First-principles data

| compound | functional | theoretical Eg^dir [eV] | observed |
|---|---|---|---|
| rhombohedral perovskite CsGeI₃ | r2SCAN meta-GGA | 1.14 | band gap = 1.6 eV |
| zinc blende AlN | r2SCAN meta-GGA | 4.84 | AlN (F-43m): smallest direct gap = 5.93 eV (film, spectroscopic ellipsometry) |